Benchmark for fluorite-type NbH2 (Fm-3m)

Cohesive energy
- calculated, the RPA on formation and cohesion (on PBE's orbitals): 4.04 eV/atom
- calculated, PBE: 4.09 eV/atom
- calculated, r²SCAN+rVV10: 4.1 eV/atom
- calculated, r2SCAN: 3.97 eV/atom
- lab: 4.13 eV per atom

Volume
- calculated, r2SCAN: 7.83 Å³/atom
- calculated, LDA: 7.562 Å³/atom
- calculated, PET-OMAD-S (machine-learned potential): 7.682 Å³/atom
- calculated, PBEsol: 7.668 Å³/atom
- calculated, r²SCAN+rVV10: 7.78 Å³/atom
- calculated, WC: 7.75 Å³/atom
- calculated, PBE: 7.881 Å³/atom
- calculated, MS2: 7.753 Å³/atom
- calculated, PET-OMat-S (machine-learned potential): 8.002 Å³/atom
- calculated, revPBE: 7.927 Å³/atom
- calculated, PW91: 7.908 Å³/atom
- calculated, MACE-MPA-0 (machine-learned potential): 7.864 Å³/atom
- lab: 7.92 Å³/atom (diffraction)

Lattice constant a
- calculated, r2SCAN: 4.545 Å
- calculated, PBEsol: 4.515 Å
- calculated, PBE: 4.556 Å
- lab: 4.563 Å (fluorite type)
- lab: 4.56 Å (fluorite)
- lab: 4.55 Å (CaF2 type)
- lab: 4.53 Å (300 K, experimental value quoted in a review table)